Simulation summary

crystal, symmetry, case, functional, remark, result, experiment
InVTe3, P3m1, under biaxial strain of -2% in the (0001) plane, PBE+D3(BJ), -, N(E) within ~0.2 eV of EF 0.650 states/eV per atom; spin polarization around the Fermi energy 92.85 %; largest atomic spin magnetic moment 1.940 μ_B; energy relative to the unstrained structure 6.103 meV/atom; mean in-plane stress (negative in compression) -1.591 GPa, -
ordered CuGa1.5Al1.5, P-4m2, at 20 GPa, DFT-PBEsol, -, N(E) within ~0.2 eV of EF 0.297 states/eV per atom, -
Ta3Al5, Pmmm, -, DFT (r2SCAN), -, N(E) within ~0.2 eV of EF 0.453 states/eV per atom, -
Na2ZnGe, Cmcm, +2.4% shear strain between [010] and [100], revPBE, doubtful, N(E) within ~0.2 eV of EF 0.082 states/eV per atom, -
SbGaSe2Te, Cm, under biaxial strain of +2% in the (100) plane, r2SCAN+D3(BJ), doubtful, N(E) within ~0.2 eV of EF 0.107 states/eV per atom, -
ordered SnS0.5Se0.5Te, P3m1, -, r2SCAN+rVV10, -, N(E) within ~0.2 eV of EF 0.408 states/eV per atom, -
Sr2RuO2S2, Imm2, under biaxial strain of +2% in the (001) plane, DFT (r2SCAN), "doubtful: the average over energy may be far from the value at the Fermi level itself, and can even change the other way", N(E) within ~0.2 eV of EF 0.532 states/eV per atom, -
TaRhCo2, P4/mmm, "+1.5% biaxial strain in the (100) plane, other dimensions held", DFT-PBE, -, N(E) within ~0.2 eV of EF 0.850 states/eV per atom; average Fermi velocity 2.993 10⁵ m/s; energy relative to the unstrained structure 10.14 meV/atom; mean in-plane stress (negative in compression) 7.823 GPa, -
BaZnVO4, I4mm, -, DFT-PBEsol, -, N(E) within ~0.2 eV of EF 0.385 states/eV per atom, -
Mg2Bi, I4/mmm, -, DFT (r2SCAN), -, N(E) within ~0.2 eV of EF 0.431 states/eV per atom; average Fermi velocity 10.25 10⁵ m/s; energy per atom referenced to the P6/mmm structure -117.4 meV/atom, -
CuGaS2, R-3m, "+3% biaxial strain in the (0001) plane, other dimensions held", DFT (r2SCAN), -, N(E) within ~0.2 eV of EF 0.304 states/eV per atom; average Fermi velocity 3.727 10⁵ m/s; energy relative to the unstrained structure 20.25 meV/atom; mean in-plane stress (negative in compression) 6.526 GPa, -
CrTi2HfN4, Pmmm, under biaxial strain of +1% in the (001) plane, DFT-PBE, -, N(E) within ~0.2 eV of EF 0.400 states/eV per atom; spin polarization around the Fermi energy -5.83 %; largest atomic spin magnetic moment 2.015 μ_B, -
rock-salt HoBi, -, -, DFT-PBE, -, N(E) within ~0.2 eV of EF 8.900 states/eV per atom; average Fermi velocity 0.339 10⁵ m/s; spin polarization around the Fermi energy -96.10 %; largest atomic spin magnetic moment 3.631 μ_B, "ordered moment = 10.3 μB (tetragonally distorted rock-salt, antiferromagnetic, single crystal, for Ho, single-crystal neutron diffraction refinement)"
HfNbTi2Si4, Pmmm, under biaxial strain of -1% in the (001) plane, DFT-PBEsol, -, N(E) within ~0.2 eV of EF 0.528 states/eV per atom; energy relative to the unstrained structure 1.593 meV/atom; mean in-plane stress (negative in compression) -1.722 GPa, -
Ge2Al2Se5, P-3m1, -, rev-vdW-DF2, doubtful, N(E) within ~0.2 eV of EF 0.035 states/eV per atom, -
Ta2NbMoC4, C2/m, under biaxial strain of +0.75% in the (100) plane, TPSS, -, N(E) within ~0.2 eV of EF 0.310 states/eV per atom, -
NbMoRuCo, Pmmm, under biaxial strain of +2.4% in the (001) plane, DFT-PBEsol, -, N(E) within ~0.2 eV of EF 1.177 states/eV per atom; average Fermi velocity 4.095 10⁵ m/s; mean in-plane stress (negative in compression) 3.988 GPa, -
W7Mo, P-4m2, +1% uniaxial strain along [110], TPSS, doubtful, N(E) within ~0.2 eV of EF 0.391 states/eV per atom, -
WMo2C3, P-6m2, +1% uniaxial strain along [1-100], DFT-PBEsol, -, N(E) within ~0.2 eV of EF 0.198 states/eV per atom; energy relative to the unstrained structure 1.709 meV/atom; uniaxial stress (tension positive) 5.934 GPa, -
VNi5Co4, P4/mmm, -, revPBE, -, N(E) within ~0.2 eV of EF 1.328 states/eV per atom; spin polarization around the Fermi energy -71.18 %; largest atomic spin magnetic moment 1.747 μ_B, -
HfSi, Cmmm, -, PW91, -, N(E) within ~0.2 eV of EF 0.410 states/eV per atom, -
Ir2NiSi6, I4/mmm, -, AM05, -, N(E) within ~0.2 eV of EF 0.271 states/eV per atom, -
CsCl-type RuGa, -, -, DFT-PBEsol, -, N(E) within ~0.2 eV of EF 0.894 states/eV per atom; average Fermi velocity 4.820 10⁵ m/s; polycrystalline shear modulus in the Voigt-Reuss-Hill approximation 103.0 GPa; Young's modulus (Voigt–Reuss–Hill average) 268.7 GPa; elastic modulus C11 330.8 GPa; elastic modulus C12 176.8 GPa, -
PbMoS4, Cmmm, -, DFT (r2SCAN), -, N(E) within ~0.2 eV of EF 0.472 states/eV per atom; spin polarization around the Fermi energy 23.57 %; largest atomic spin magnetic moment 0.782 μ_B, -
HgSnNAs, R3m, -, DFT-PBEsol, -, N(E) within ~0.2 eV of EF 0.524 states/eV per atom; average Fermi velocity 3.577 10⁵ m/s, -
WMo2, C2/m, +1.8% shear deformation between [010] and [001], DFT-PBEsol, -, N(E) within ~0.2 eV of EF 0.546 states/eV per atom; energy relative to the unstrained structure 2.496 meV/atom; shear stress component 2.775 GPa, -
Pd2Co2SeSTe2, P3m1, -, DFT-PBEsol, -, N(E) within ~0.2 eV of EF 0.801 states/eV per atom, -
Ni3Sn2Bi2, C2/m, +1.5% biaxial strain in the (001) plane, DFT-PBEsol, -, N(E) within ~0.2 eV of EF 0.469 states/eV per atom; energy relative to the unstrained structure 3.446 meV/atom; mean in-plane stress (negative in compression) 1.992 GPa, -
TiVS4, P-3m1, under biaxial strain of -0.8% in the (0001) plane, DFT (LDA), -, N(E) within ~0.2 eV of EF 0.510 states/eV per atom; spin polarization around the Fermi energy 5.71 %; largest atomic spin magnetic moment 0.439 μ_B, -
hexagonal Ta2N, P-31m, -, DFT-PBE, -, N(E) within ~0.2 eV of EF 0.354 states/eV per atom, -
WNbS3Te, P3m1, -, PBE+D3(BJ), -, N(E) within ~0.2 eV of EF 0.700 states/eV per atom; elastic modulus C11 78.44 GPa; elastic modulus C12 91.35 GPa; elastic modulus C13 22.70 GPa; elastic modulus C33 72.94 GPa; elastic modulus C44 18.55 GPa, -
TaVS5, Pm, -, DFT-PBEsol, -, N(E) within ~0.2 eV of EF 0.493 states/eV per atom, -